Ga<sub>5</sub>NP<sub>4</sub> in R3m
functional: MACE-MPA-0 (machine-learned potential)
arithmetic mean of the Voigt and Reuss shear moduli: 39.03 GPa
Hill-averaged Young's modulus: 101.1 GPa
single-crystal elastic constant C11: 134.5 GPa
single-crystal elastic constant C12: 58.94 GPa
single-crystal elastic constant C13: 47.86 GPa
single-crystal elastic constant C33: 160.3 GPa

BN, 2D slab
functional: PW91
electron affinity (EA): 1.19 eV

ordered Mg<sub>0.2</sub>Hg<sub>0.2</sub>Zn<sub>0.6</sub>S in R3m
functional: PBE+D3
remark: doubtful: the cell isn't fully relaxed
volume per atom: 21.4 Å³/atom

Pd4Pt2Si3 in Amm2
functional: DFT (LDA)
remark: doubtful: it includes the strain energy of another functional's geometry
enthalpy of formation: -0.76 eV atom⁻¹

KScO<sub>2</sub> in R-3m, (0001) biaxial strain, ε = -0.8%
functional: MACE-MPA-0 (machine-learned potential)
lowest zone-center optical phonon frequency (negative if imaginary): 115.3 cm⁻¹

LaFeO<sub>3</sub> in Pm-3m, same cell size and shape as SrFeO<sub>3</sub>
functional: DFT (PBEsol)
⟨d<sub>NN</sub>⟩: 2.055 Å
⟨d⟩ from the La site to its 12 NNs: 2.684 Å

ordered Zr<sub>0.25</sub>Ti<sub>0.75</sub>O<sub>2</sub> in C2/m, at a pressure of 3 GPa
functional: DFT (LDA)
longest O–X distance (X = first-shell neighbor): 2.059 Å
volume strain ε<sub>V</sub>: -1.236 %

3R-WS<sub>2</sub>
functional: SevenNet-l3i5+D3(BJ) (machine-learned potential)
volume per atom: 17.3 Å³/atom
experiment: volume 17.74 Å³/atom (diffraction)

BiPbO2 in P63/mmc, on the lattice of AuPbO2
functional: DFT (PBE)
calculated bandgap: 0.00 eV

GdNi2Si3 in I4/mmm
functional: PBE+U
lattice constant a: 3.947 Å
c-axis lattice parameter: 23.81 Å

WSSe, 2D slab, +1.2% in-plane biaxial strain
functional: DFT (PBEsol)
elastic strain energy: 4.210 meV atom⁻¹
average in-plane stress σ<sub>2D</sub> (+ tensile, − compressive): 1.930 N/m

ordered ZnS<sub>0.5</sub>Se<sub>0.5</sub> in P3m1, (0001) biaxial strain, ε = +0.8%
functional: DFT (PBEsol)
directionally averaged hole effective mass (harmonic mean): 0.331 m_e
elastic strain energy: 1.005 meV atom⁻¹
average of the two in-plane principal stresses (tension taken as positive): 1.106 GPa